DFT results

Ba1 H1 I1 O1 [P6₃mc]
functional: HSE06+D3
calculated Eg (direct): 5.10 eV
theoretical density: 4.64 g/cm³
decomposition energy ΔEd (compound minus competing phases): 43 meV/atom

silver zinc gallium selenide (AgZnGaSe₃) [Cm]
functional: HSE06
calculated band-gap energy: 1.1 eV

aluminum tin telluride (Al₂SnTe) [I4̄2d], (100) face
functional: r2SCAN+rVV10
surface energy: 0.7 J/m²

Mg4ZnSe5 [R3m]
functional: HSE06
formation enthalpy: -1.3 eV per atom

LaMg3Ga2 [P6/mmm], (10-11) surface
functional: r2SCAN
electron work function: 3.8 eV

C2 Mn1 Na1 O6 [P1̄]
functional: r2SCAN+U
incompressibility: 67 GPa

Sc2InS [P63/mmc]
functional: isotropic Eliashberg theory in r2SCAN
superconducting transition temperature from isotropic Eliashberg theory: 0.0 K

Cd4GeS6 [Cc]
functional: strained cells' levels (r2SCAN, without spin-orbit coupling)
conduction-band deformation potential: 1.6 eV

calcium cadmium sulfide (CaCd₂S₃) [Imm2], temperature: 300, mass of: Ca, mass: 24.3
functional: Boltzmann equation in r2SCAN+rVV10, with Ca's mass set to 24.3
share of κ_lat due to interband phonon tunnelling at 300 K (r2SCAN, Boltzmann equation, mass substitution on one element): 2.50 %
four-phonon contribution to the total scattering rate of heat-carrying phonons at 300 K with one element's mass modified (BTE, r2SCAN): 19.8 %
mean free path Λ50 at which the normalized cumulative κ_lat reaches 0.5 (r²SCAN BTE, one element's mass modified, T = 300 K): 29.7 nm
a-axis lattice thermal conductivity κ_lat at 300 K with mass substitution on one element (r2SCAN, phonon BTE): 5.78 W/mK
phonon thermal conductivity along the b axis at T = 300 K from r²SCAN Boltzmann transport calculations with the mass of one atomic species modified: 3.16 W/mK
κL along c at 300 K (r2SCAN BTE, mass of one atomic species changed): 2.97 W/mK

6H-BaRuO₃
functional: r2SCAN
mean atomic volume: 13 Å^3/atom
experiment: BaRuO3 (R-3m): volume 13.78 Å³/atom (diffraction)

hafnium silicide (Hf₅Si₃) [P6₃/mcm]
functional: r2SCAN
mean atomic volume: 18 Å^3/atom

copper beryllium gallium telluride (CuBe₂GaTe₄) [I4̄2m]
functional: r2SCANh
formation enthalpy: -0.4 eV per atom

ordered Hg₀.₅Zn₀.₅Se [P4̄m2]
functional: r2SCAN+rVV10
theoretical density: 6.90 g/cm³
decomposition energy ΔEd (compound minus competing phases): 27 meV/atom
cohesive energy of the solid: 2.47 eV per atom

intermetallic LaAgIn₅ [P4/mmm]
functional: r2SCAN+rVV10
mean atomic volume: 25 Å^3/atom

Cu2 Ga2 S3 Te1 [C2]
functional: r2SCAN+rVV10
formation enthalpy: -0.6 eV per atom

ordered Hg₀.₂Cd₀.₈Te [R3m]
functional: AMSET without the carriers' screening of phonons (r2SCAN's bands fitted to HSE06's, with spin-orbit coupling)
μh (AMSET, 300 K): 70 cm²/Vs
AMSET-calculated p-type power factor maximized over carrier concentration at 300 K: 4.3 μW/(cm K²)
S (AMSET, p = 10¹⁹ cm⁻³, T = 300 K): 223 μV/K
dimensionless figure of merit at 300 K, optimized over hole concentration, for an assumed phonon thermal conductivity: 0.11
μh (AMSET, 300 K, second-best axis): 99 cm²/Vs
intrinsic hole–polar-phonon scattering rate at 300 K: 56.0 per ps